Benchmark for lacunar spinel GaV4S8 (R3m)

Volume. Calculations give 17.54 Å³/atom with DFT (PBE). Measurements give 17.23 Å³/atom (diffraction).

Net moment. Calculations give 0 μB/atom with DFT (PBE). In the lab it is 0.05538 μB (saturation moment per atom, 4.2 K, magnetization at 6 T), 0.06769 μB (saturation moment per atom, rhombohedral lacunar spinel, 1.5 K, powder neutron diffraction) and 0.06154 μB (saturation moment per atom, single crystal, SQUID magnetization at 1 T along cubic <111>).

Band gap. Calculations give 0.21 eV with DFT (PBE). Measurements give 0.34 eV (rhombohedral lacunar spinel, single crystal, 10 K, infrared reflectivity).